DFT results

[HISS] CrAl3 in I4/mmm, Mo substituting for Cr, 1 in 8: electronic density of states near the Fermi level (within about 0.4 eV) = 0.200 states/eV per atom, spin polarization ratio near the Fermi energy = -8.08 %, total spin magnetic moment of the cell = 1.542 Bohr magnetons, highest spin magnetic moment among all atomic sites = 3.766 Bohr magnetons
[HSE06] Co₃AgCu₂ in P3m1, (112̄0) surface plane, t_film = 6.4 Å (remark: doubtful: the run may have ended in a false, metastable or unconverged electronic or spin state): highest spin magnetic moment among all atomic sites = 2.237 Bohr magnetons
[r2SCAN] Mg₂LaSi₂ in P4/mmm, Si_Mg× defect, 40-site supercell: electronic density of states near the Fermi level (within about 0.4 eV) = 0.342 states/eV per atom
[r2SCAN+rVV10] AgGaO2 in Pna21, (100) surface, 8.2 Å film: ionization potential (IP) = 5.73 eV
[vdW-DF3-opt1] Ti4Ru5Sn in P4/mmm (remark: doubtful: it includes the strain energy of another functional's geometry): formation energy per atom = -0.65 eV atom⁻¹
[MACE-MPA-0 (machine-learned potential)] A15 Ta₃Au, Co_Au defect, 1 in every 8 substituted: ΔE_sub = 0.11 eV
[HSE06] SrZn in Pnma, (001) surface plane, t_film = 15.5 Å: electronic density of states near the Fermi level (within about 0.2 eV) = 0.672 states/eV per atom
[MACE-MPA-0 (machine-learned potential)] Y2Co2Ga in Cmmm, (100) surface, 3.7 Å film: surface energy γ = 1.22 J/m²
[HSE06] Sc₂Mn₂Ga₂C in C2/m, (100) surface plane, t_film = 4.3 Å: electronic density of states near the Fermi level (within about 0.2 eV) = 0.437 states/eV per atom, spin polarization ratio near the Fermi energy = 32.70 %, highest spin magnetic moment among all atomic sites = 3.873 Bohr magnetons
[PBEsol] UNi₄In in F4̄3m, Cd_In defect, 1 in every 4 substituted: lattice constant a = 6.913 angstrom, mean distance between the dopant and its 16 nearest neighbours = 2.890 angstrom, ΔV/V (per-atom volumes) = -0.387 %
[r2SCAN] Zn₂HfO₄ in Imma, Va_O× defect (next to 2 Hf and 2 Zn), 28-site supercell: calculated maximum bandgap in the neighbourhood of the Fermi energy = 2.639 eV, calculated HOMO-LUMO gap = 2.639 eV
[r2SCAN+D3(BJ)] PoSbBr in P3m1, free-standing 2D crystal, 2 monolayers: cleavage energy Ecl = 0.51 J/m²
[r2SCAN] TiTa₆Nb₂ in P3̄m1: lattice constant a = 4.646 angstrom, length of lattice vector c = 8.623 angstrom, density = 13.59 g/cc, average nearest-neighbor distance ⟨dNN⟩ = 2.824 angstrom, minimum interatomic distance = 2.809 angstrom
[r2SCAN+D3(BJ)-ATM] GaAl₄P₄As in R3m, Ga_As× defect, 70-site supercell: total spin magnetic moment of the cell = 2 Bohr magnetons, highest spin magnetic moment among all atomic sites = 0.216 Bohr magnetons
[PBEsol] B2 nickel monoaluminide, Ru_Ni defect, 1 in every 16 substituted: ΔE_sub = 0.02 eV
[r2SCAN] Tl₂CdGeS₄ in I4̄2m: harmonic mean of the directional hole effective masses = 0.786 m_e
[PBEsol] V₃Sn in P4/mmm, As_Sn defect, 1 in every 8 substituted: electronic density of states near the Fermi level (within about 0.4 eV) = 0.933 states/eV per atom
[r2SCAN+D3(BJ)] Hf₃TiS₇Se in Cm, Bi_Hf defect (next to 4 S and 2 Se), 1 in every 9 substituted: b = 3.619 angstrom, length of lattice vector c = 12.57 angstrom, mean distance between the dopant and its 6 nearest neighbours = 2.743 angstrom
[BLYP] Cs2Ag2TiS4 in P42/mcm: calculated maximum bandgap in the neighbourhood of the Fermi energy = 1.615 eV, calculated HOMO-LUMO gap = 1.615 eV [observed: band gap = 2.44 eV (optical absorption)]
[PBEsol+D3(BJ)] ordered SrMg₀.₅Zn₀.₅, (110) thin film, ~8 Å thick, outermost Mg replaced by Tl: electron work function = 2.98 eV
[PET-OMAD-S (machine-learned potential)] Mg₂Pt₅Au in Pbam, Va_Au× defect, pure-element reservoirs, 32-atom supercell: ΔEf = 1.37 eV
[HSE06] VFeGa in I4mm, (110) surface plane, t_film = 10.0 Å (remark: doubtful: it includes the strain energy of another functional's geometry): surface energy γ = 1.92 J/m²
[HSE06] InCuGa₂O₄ in C2/m, Ga_Cu× defect, 32-site supercell: electronic density of states near the Fermi level (within about 0.4 eV) = 0.114 states/eV per atom
[rVV10] Ag₂TcI₆ in R3̄: electronic density of states near the Fermi level (within about 0.2 eV) = 1.031 states/eV per atom, Voigt–Reuss–Hill shear modulus = 10.74 GPa, Young's modulus (Voigt–Reuss–Hill average) = 28.41 GPa, C11 = 49.31 GPa, C12 = 25.76 GPa, C13 = 16.16 GPa